Calculated properties

formula  symmetry  system  theory  remark  result  expt.
ZrTiSiGe  Pmmm  +3% uniaxial strain along [001]  PBEsol  -  electronic DOS in a window of about ±0.2 eV centered on the Fermi energy 0.538 states/eV per atom; average electron speed at the Fermi level 3.560 10⁵ m/s; strain energy 3.143 meV/atom; axial stress under uniaxial loading (tensile positive) 2.336 GPa  -
HfZrN2  C2/m  +0.8% biaxial strain in the (010) plane  MACE-MPA-0 (machine-learned potential)  -  strain energy 2.100 meV/atom; mean in-plane stress σ∥ (positive = tensile) 3.479 GPa  -
SrAl2SnO6  I-42m  at 4 GPa  PBEsol  -  me* 0.32 m_0  -
TaAgS3  R3c  -  PBEsol  -  heat of formation -0.6 eV atom⁻¹  -
rocksalt MgS  -  -  PBE+D3(BJ)  -  mean clamped-ion dielectric constant 5.425; long-wavelength index of refraction (isotropic average) 2.329; birefringence (ne − no) 0.000  electronic permittivity 5.1 (rock salt), refractive index 2.271 (at 589 nm, 298 K)
Mg7Li  P-6m2  -0.5% biaxial strain in the (0001) plane  PBEsol  -  atomic volume 22 Å³ per atom  -
Pd2GeSi2  I4/mmm  -  MACE-MPA-0 (machine-learned potential)  doubtful: it relaxed to a cell whose proportions differ from the given one's by over 8%  lowest optical-branch frequency at the BZ center (negative for an imaginary mode) -32.54 1/cm  -
ZrS2  -  sheet, +2% biaxial strain in its plane  HSE06@PBE  -  computed energy gap 2.5 eV  -
SnPbPt10Si2  Pmmm  +1.8% shear strain between [100] and [010]  PBEsol  -  electronic DOS in a window of about ±0.4 eV centered on the Fermi energy 0.219 states/eV per atom; strain energy 0.987 meV/atom; shear stress 1.110 GPa  -
ordered Hf0.5Ti0.5O2  I-4m2  +2% biaxial strain in the (001) plane, other dimensions held  PBEsol  -  strain energy 13.68 meV/atom; mean in-plane stress σ∥ (positive = tensile) 8.700 GPa  -
Sn2Cu3Ag3  Pm  -  PET-OMAD-S (machine-learned potential)  -  heat of formation 0.0 eV atom⁻¹  -
ordered K3Ta0.5Nb0.5O8  C2  -1% biaxial strain in the (001) plane  PBE  -  me* 3.78 m_0  -
FeCd2AgO4  P2/m  -  PBEsol  -  atomic volume 12 Å³ per atom  -
GeSc2Se2Te2  I-4m2  +2% biaxial strain in the (001) plane  PBEsol  -  hole conductivity effective mass (directional harmonic mean) 0.294 m_0; strain energy 8.482 meV/atom; mean in-plane stress σ∥ (positive = tensile) 2.757 GPa  -
lonsdaleite Si  -  -1.2% uniaxial strain along [1-100]  PBEsol  -  atomic volume 20 Å³ per atom  unstrained Si (Fd-3m): volume 20.02 Å³/atom (diffraction)
ordered VSi0.5Ge0.5  Pmmm  -  PW91  -  atomic volume 14 Å³ per atom  -
tetragonal WO3  P4/ncc  -  r²SCAN  -  heat of formation -2.3 eV atom⁻¹  WO3 (monoclinic, P21/c): formation enthalpy -842.7 kJ/mol (298 K)
ZrSiO4  F-43m  at 5 GPa  PBE  -  me* 0.67 m_0  -
EuSrO2  P2/m  +3.6% uniaxial strain along [001]  r²SCAN  -  computed energy gap 0.0 eV  -
wurtzite AlN  -  at 6 GPa  LDA  -  hole conductivity effective mass (directional harmonic mean) 0.680 m_0  -
LuLa5O9  P3m1  -  PBEsol  -  atomic volume 16 Å³ per atom  -
4H-Ge  P63/mmc  +2% biaxial strain in the (0001) plane  PBE  -  mean in-plane stress σ∥ (positive = tensile) 2.545 GPa  -
BiCuBr4  R-3m  -  r²SCAN  -  volumetric mass density 5.718 g/cm^3; mean distance to the closest neighbouring atom 2.539 angstrom; lattice parameter along the a axis 5.622 angstrom; unit-cell parameter c 18.85 angstrom; average distance from the Br site to its first coordination shell 3.363 angstrom  -
CoSb3  Im-3  -  r²SCAN  -  atomic volume 23 Å³ per atom  volume 23.05 Å³/atom (diffraction)
ordered In0.5Al0.5P  P3m1  +1% biaxial strain in the (11-20) plane  GFN1-xTB (tight binding)  -  atomic volume 24 Å³ per atom  -
B2 ZnAu  -  -  AM05  -  electronic DOS in a window of about ±0.2 eV centered on the Fermi energy 0.232 states/eV per atom; average electron speed at the Fermi level 14.85 10⁵ m/s  -
Pd3CoGe2  Amm2  -  PET-OMat-S (machine-learned potential)  -  bulk modulus B0 130 GPa  -
Pd2Au3Cu2Si3  P2/m  -1.6% uniaxial strain along [010]  MACE-MPA-0 (machine-learned potential)  -  atomic volume 16 Å³ per atom  -
rocksalt LaS  Fm-3m  -  PBE+D3  without LO-TO splitting  highest optical phonon frequency at Γ 262 1/cm  -
SiC  P63mc  -  PBE  doubtful: it includes the strain energy of another functional's geometry  heat of formation -0.2 eV atom⁻¹  SiC (cubic, beta, F-43m): formation enthalpy -65.3 kJ/mol, or -0.338 eV/atom (298.15 K)
TiSiC2  P-4m2  -  B3LYP  -  computed Eg^dir 2.004 eV  -
AgLiF2  Cm  -  AM05  doubtful  hole conductivity effective mass (directional harmonic mean) 3.495 m_0  -